First-principles data

We ran PET-MAD-S 1.6 (machine-learned potential) on tetragonal Ge2Si (I-4m2) and found that its formation energy is 0.01 eV per atom.
When sapphire (Al2O3) is calculated with WC (remark: doubtful: it includes the strain energy of another functional's geometry), the formation energy is -3.12 eV per atom. In the lab, Al2O3 (R-3c) shows a formation enthalpy of -1669.8 kJ/mol (α, 298 K).
We ran GGA-PBEsol on tetragonal SrTiO3 (I4/mcm) and found that its formation energy is -3.24 eV per atom. Experiment gives SrTiO3 (Pm-3m) a formation enthalpy of -1671 kJ/mol (298 K, Kubaschewski's thermochemical tables).
We ran PET-OMat-S (machine-learned potential) on a nanosheet of Bi4S3Se3 (remark: doubtful: it includes the strain energy of another functional's geometry) and found that its formation energy is -0.32 eV per atom.
When orthorhombic CdSeO4 (Pmn21) is calculated with GGA-PBE, the formation energy is -0.84 eV per atom. Experimentally, CdSeO4 (phase not stated) has a formation enthalpy of -151.3 kcal/mol (298 K).
We ran PET-OMat-S (machine-learned potential) on V2NbN3 (P-62m) and found that its formation energy is -1.02 eV per atom.
We ran GGA-PBEsol on rocksalt CsCl and found that its formation energy is -2.03 eV per atom. As measured, CsCl (sII) has a formation enthalpy of -433 kJ/mol (298.15 K).
When orthorhombic Zr3Hf2N5 (Immm) is calculated with PET-OMat-S (machine-learned potential), the formation energy is -1.82 eV per atom.
We ran SevenNet-0 (machine-learned potential) on orthorhombic Ni9PtMn2 (Cmmm) and found that its formation energy is -0.07 eV per atom.
We ran DFT-LDA on hexagonal Al4B4N4As3P (P-6m2) and found that its formation energy is -0.36 eV per atom.
We ran MACE-MPA-0 (machine-learned potential) on rhombohedral SnPb4Se4Te (R3m) and found that its formation energy is -0.52 eV per atom.
When TiPdGe (P-62m) is calculated with GGA-PBEsol (remark: doubtful: it includes the strain energy of another functional's geometry), the formation energy is -0.71 eV per atom.